DFT results

crystal  space group  expt.  functional  result
AcCuSn  P-6m2  -  r²SCAN  bulk modulus B0 66 GPa
NaCoAlH5  P4/nmm  -  r²SCAN  theoretical band gap 0.2 eV
TiTaB6  Cm  -  r²SCAN  theoretical band gap 0.0 eV
Ag2HgI4  P-42m  -  r²SCAN+D4  net magnetic moment μ 0.0 μB per atom
ZnVO3  Cmcm  -  r²SCAN+U  heat of formation -2.2 eV per atom
Li2CrS2Cl  R-3m  -  r²SCAN  net magnetic moment μ 0.5 μB per atom
Zr3O  P6_322  Zr3O (R-3c): volume 17.83 Å³/atom (diffraction)  r²SCAN  volume 18 Å^3/atom
CuMnO(SO4)  C2/m  -  r²SCAN  volume 13 Å^3/atom